Calculated properties

Crystal, Space group, Case, experiment, Method, Remark, Result
L12 YIn3, -, biaxially strained by -1.5% in the (001) plane, -, PBEsol, -, "density of states within about 0.2 eV of the Fermi level 0.448 states/eV per atom; Drude plasma energy (mean over directions) 6.451 eV; Drude plasma energy (in the basal plane) 6.570 eV; Drude plasma energy (along c) 6.205 eV; resistivity times mean free path, ρλ (mean over directions) 11.06 10⁻¹⁶ Ω m²; resistivity times mean free path, ρλ (in the basal plane) 10.66 10⁻¹⁶ Ω m²"
zinc-blende InP, F-43m, -, volume 25.41 Å³/atom (diffraction), LDA, -, volume 24.6 Å³ per atom
anatase TiO2, I41/amd, +4.5% biaxial strain in the (110) plane, -, GFN1-xTB (tight binding), -, "energy relative to the unstrained cell 26.45 meV/atom; mean in-plane stress, positive in tension 8.802 GPa"
zincblende gallium monoarsenide, "F-43m, no. 216", -, volume 22.59 Å³/atom (diffraction), GFN1-xTB (tight binding), -, volume 24.1 Å³ per atom
In3As2Sb, "I-4m2, no. 119", -, -, PET-OMAD-S (machine-learned potential), -, elastic constant C44 29.39 GPa; Poisson's ratio (Hill average) 0.302; Vickers hardness (empirical estimate) 3.294 GPa; longitudinal speed of sound in a polycrystal 3.700 km/s; transverse speed of sound in a polycrystal 1.969 km/s; elastic Debye temperature 210.1 K
zincblende beryllium selenide, -, -, -, PBEsol, -, shear modulus (Hill average) 53.79 GPa; Young's modulus (Hill average) 131.8 GPa; elastic constant C11 131.6 GPa; elastic constant C12 54.28 GPa; elastic constant C44 67.12 GPa
L10 PdAu, -, -, -, PBEsol, doubtful, density of states within about 0.4 eV of the Fermi level 0.966 states/eV per atom; shear modulus (Hill average) 51.14 GPa; Young's modulus (Hill average) 140.9 GPa; Poisson's ratio (Hill average) 0.377; longitudinal speed of sound in a polycrystal 4.021 km/s; transverse speed of sound in a polycrystal 1.785 km/s
L12 Pt3Sn, Pm-3m, -, volume 16.00 Å³/atom (diffraction), PET-MAD-S 1.6 (machine-learned potential), -, volume 16.2 Å³ per atom
ordered Ge0.5Sn0.5S0.5Se0.5, "R3m, no. 160", -, -, PET-OMAD-S (machine-learned potential), without LO-TO splitting, highest zone-center phonon 219 cm⁻¹
TiCu, "Pmma, no. 51", -, -, LDA, -, magnetic moment 0.00 μB per atom
ordered In0.5Sc0.5N, "P-4m2, no. 115", constrained to the InGaN2 lattice, -, rSCAN, -, calculated smallest direct gap 2.769 eV
fcc platinum, -, biaxially strained by +3% in the (001) plane, unstrained Pt (Fm-3m): volume 15.09 Å³/atom (diffraction), GFN1-xTB (tight binding), -, volume 17.3 Å³ per atom
TaMo2, "I4/mmm, no. 139", -, -, PBEsol, without LO-TO splitting, highest zone-center phonon 275 cm⁻¹
BaZnSbF, "P4/nmm, no. 129", constrained to the SrZnSbF lattice, -, PBEsol, -, mean distance to the nearest neighbour 2.625 Å; mean distance from the Ba site to its 4 nearest neighbours 2.579 Å
germanium(IV) oxide, "I41/amd, no. 141", -, -, LDA, -, lowest optical phonon at the zone centre (negative if imaginary) 202.0 cm⁻¹
ZrPtGe, "F-43m, no. 216", biaxially strained by +1% in the (111) plane, -, PBEsol, -, bulk modulus 151 GPa
CsCl-type MgPd, -, biaxially strained by +1% in the (001) plane, -, PBEsol, -, calculated band gap 0.00 eV
hexagonal tantalum diboride, -, biaxially strained by -2% in the (11-20) plane, unstrained TaB2 (P6/mmm): volume 8.81 Å³/atom (diffraction), PET-MAD-S 1.6 (machine-learned potential), -, volume 8.9 Å³ per atom
c-boron monoarsenide, -, "+2.4% (110) biaxial strain, out-of-plane dimension fixed", -, r²SCAN, -, "energy relative to the unstrained cell 17.14 meV/atom; mean in-plane stress, positive in tension 8.268 GPa"
γ-CuBr, F-43m, at 1 GPa, "CuBr (zincblende, F-43m) at ambient pressure: band gap 3.1 eV", r²SCAN, -, calculated band gap 0.89 eV
TaWSi, "P3m1, no. 156", constrained to the TaNbSi lattice, -, PBE, -, density of states within about 0.2 eV of the Fermi level 0.533 states/eV per atom; mean Fermi velocity 5.802 10⁵ m/s
Ta2MoB6, "R-3m, no. 166", -, -, rSCAN, -, volume 9.0 Å³ per atom
TiTaN2, "P-3m1, no. 164", -, -, PBEsol, -, "resistivity times mean free path, ρλ (mean over directions) 9.278 10⁻¹⁶ Ω m²; resistivity times mean free path, ρλ (in the basal plane) 7.853 10⁻¹⁶ Ω m²; resistivity times mean free path, ρλ (along c) 14.57 10⁻¹⁶ Ω m²; Poisson's ratio (Hill average) 0.220; longitudinal speed of sound in a polycrystal 7.552 km/s; transverse speed of sound in a polycrystal 4.527 km/s"
BaCd, "Pm-3m, no. 221", -, -, r²SCAN, -, volume 38.1 Å³ per atom
Ti2CuAg, "P4/mmm, no. 123", -, -, PBEsol, -, density 7.387 g/cm³; mean distance to the nearest neighbour 2.680 Å; lattice constant a 2.754 Å; lattice constant c 7.917 Å; mean distance from the Ag site to its 12 nearest neighbours 2.854 Å
AlBP2, "P3m1, no. 156", -, -, PBEsol, -, calculated smallest direct gap 1.228 eV
zinc germanium dinitride, "R-3m, no. 166", biaxially strained by +2.4% in the (0001) plane, unstrained ZnGeN2 (Pna21): volume 11.40 Å³/atom (diffraction), RPBE, -, volume 10.5 Å³ per atom
zincblende cadmium(II) selenide, -, uniaxially strained by -1.6% along [001], unstrained CdSe (P63mc): volume 28.05 Å³/atom (diffraction), bond-order (force field), -, volume 27.5 Å³ per atom
ordered Al0.5Ga0.5P, "P-4m2, no. 115", -, -, PBEsol, -, highest zone-centre vibration of the computed cell 433.8 cm⁻¹; energy of mixing from AlP and GaP in the F-43m structure 4.214 meV/atom
copper dialuminide, "P-3m1, no. 164", -, "CuAl2 (C16, I4/mcm): density 4.357 g/cm³", PBEsol, -, density 4.540 g/cm³; mean distance to the nearest neighbour 2.543 Å; lattice constant a 2.843 Å; lattice constant c 6.141 Å; mean distance from the Cu site to its 6 nearest neighbours 2.543 Å
anti-rutile dititanium nitride, -, uniaxially strained by +2.4% along [110], -, PBEsol, -, mean transverse strain -0.440 %
TaWMo, "I4mm, no. 107", -, -, revPBE, -, density of states within about 0.2 eV of the Fermi level 0.377 states/eV per atom; mean Fermi velocity 8.221 10⁵ m/s